Compound  Space group  Case  Functional  Remark  Result  lab value
Hf4ZnGaN2  P-6m2, No. 187  -  rVV10  -  formation energy per atom -1.0 eV atom⁻¹  -
YHfNi  P4/nmm, No. 129  -  DFT-HSE06  -  calculated bandgap 0.0 eV  -
CuAgCoBr4  I-4, No. 82  -  DFT-r2SCAN  -  formation energy per atom -0.6 eV atom⁻¹  -
CsPN2  Fd-3m, No. 227  -  DFT-HSE06  -  calculated smallest direct gap 4.300 eV  -
Ag5Al  P4/mmm, No. 123  under uniaxial strain of -0.75% in the [100] direction  DFT-PBEsol  -  volume 16 A^3/atom  -
MgCdZn2TeSe3  Cm, No. 8  -  DFT-PBEsol  -  min. optical phonon freq. at Γ (imag. as negative) 52.35 cm⁻¹  -
LaGaSe2  Pm, No. 6  -  PBEsol+SOC  doubtful: the gap is so narrow that the bands may be inverted  m_h* (harmonic average over directions) 0.314 m0  -
InGaAl3N5  R3m  -  PET-MAD-S 1.6 (machine-learned potential)  without LO-TO splitting  highest phonon wavenumber at q = 0 (without LO–TO splitting) 830 cm⁻¹  -
CaAlF6  Fm-3m  -0.75% uniaxial strain along [111]  vdW-DF-cx  -  volume 17 A^3/atom  -
Cd3Mg2SeTe4  R3m, No. 160  -  DFT (LDA)  -  volume 31 A^3/atom  -
Pb2CdSnTe4  R-3m  -  PET-OMat-S (machine-learned potential)  -  bulk modulus B_0 39 GPa  -
La2Pd3NiAl2  P3m1  -  DFT-r2SCAN  -  electronic density of states near the Fermi level (within about 0.2 eV) 0.574 states/eV per atom  -
ordered Mg0.2Zn0.8Te  R-3m, No. 166  -  mBEEF  -  calculated bandgap 0.0 eV  -
ScNi5  F-43m  +0.8% biaxial strain in the (111) plane  DFT-PBEsol  -  volume 12 A^3/atom  unstrained ScNi5 (P6/mmm): volume 12.34 Å³/atom (diffraction)
Ta3C2P  P6_3/mmc, No. 194  -  HSE12s  -  electronic density of states near the Fermi level (within about 0.4 eV) 0.273 states/eV per atom  -
AgCd2InS4  I-42m, No. 121  (001) plane strained biaxially by -3%  DFT-r2SCAN  doubtful  one-third of the trace of the high-frequency dielectric tensor 6.049; long-wavelength index of refraction (isotropic average) 2.459  -